DFT results

DFT-PBE predicts that monoclinic HfO2 (P2_1/c) has a total energy relative to the CaF₂-type structure of -79.75 meV per atom.
PBE+D3(BJ) gives CdSn2ZnO4 (I4mm) (on the lattice of MgSn2ZnO4) a ⟨dNN⟩ of 2.082 Å and a Cd-site bond length averaged over the 4 nearest neighbours of 2.259 Å.
LAK gives BaSrHfTiO6 (F-43m) a formation energy of -3.61 eV/atom.
In experiments on LiNbO3 (R-3c) at ambient pressure, the volume is 10.29 Å³/atom (diffraction). PET-OMAD-S (machine-learned potential) gives paraelectric LiNbO3 (R-3c) (pressure: 12 GPa) a volume of 9.9 Å³/atom.